Simulation summary

According to rev-vdW-DF2, HfO3 (Cmcm, #63) ((010)-plane biaxial strain: -1%) has a V/N of 12 A^3/atom.
According to GW (G₀W₀@HSE06), CH3SiNO (Pnma) has a calculated bandgap energy of 9.2 eV.
At the DFT-r2SCAN level, InSc2Se4Tl (P2/m, #10) (remark: doubtful) shows a me* of 0.82 m_0.
At the DFT-PBEsol level, GaHf4S8 (F-43m, #216) shows a calculated bandgap energy of 0.0 eV.
According to mBJ, HfLaNO2 (I2_12_12_1, #24) (under 2.5 GPa) has a calculated bandgap energy of 3.1 eV. In experiments on HfLaNO2 (Pnma) at ambient pressure, the band gap is 3.35 eV.
According to WC, LaIn3 (Pm-3m) (on the lattice of CaIn3) has a lowest optical phonon frequency at Γ (imaginary shown as negative) of 78.73 cm⁻¹.
According to DFT-HSE06, FePdPt2 (Pmmm, #47) has a density of states N(E) averaged over approximately EF ± 0.2 eV of 0.348 states/eV per atom, a spin polarization near the Fermi level of -19.97 % and a maximum atom-resolved spin moment of 3.730 Bohr magnetons.
According to DFT (LDA), HfIn3Rh8 (P3m1, #156) (remark: doubtful: it includes the strain energy of another functional's geometry) has an E_f of -0.2 eV/atom.
According to DFT-r2SCAN, CdPbSe2 (P3m1, #156) (under 8 GPa) has a mh* (harmonic average over directions) of 0.688 m_0.
At the LAK level, AlCu2Nb (P6_3/mmc, #194) shows a density of states N(E) averaged over approximately EF ± 0.2 eV of 0.289 states/eV per atom.
According to rVV10, BaPbNCl (Pmm2) has a V/N of 28 A^3/atom.
According to SevenNet-l3i5 (machine-learned potential), AlCoNb (P-62m, #189) (remark: doubtful: it relaxed to a cell whose proportions differ from the given one's by over 8%) has an elastic constant C44 of 66.77 GPa, a Poisson's ratio (Voigt–Reuss–Hill average) of 0.419, a polycrystalline longitudinal elastic wave velocity vl of 5.838 km/s, a shear sound speed (polycrystalline) of 2.183 km/s and a θD from the mean sound velocity of 303.3 K.
According to DFT-PBEsol, CrIr3 (Pm-3m, #221) has a density of states N(E) averaged over approximately EF ± 0.2 eV of 0.715 states/eV per atom, an average vF of 5.622 10⁵ m/s, a spin polarization near the Fermi level of 40.91 %, a polycrystalline shear modulus in the Voigt-Reuss-Hill approximation of 237.6 GPa, a polycrystalline Young's modulus (Hill) of 581.0 GPa and an elastic constant C11 of 586.6 GPa.
According to r2SCAN+D3(BJ), ReS8WZr2 (Pmm2, #25) has an E_f of -1.2 eV/atom.
At the r2SCAN+rVV10 level, Mn2Cl2BrI (R3m) shows a me* of 1.63 m_0.
At the DFT-PBEsol level, CGaMnZr (P-6m2, #187) shows a D_calc of 7.011 g cm⁻³, an average nearest-neighbor distance of 2.248 Å, a lattice parameter a of 3.111 Å, a lattice constant c of 12.88 Å and a ⟨dNN⟩ (Zr site, 3-fold coordination) of 2.266 Å.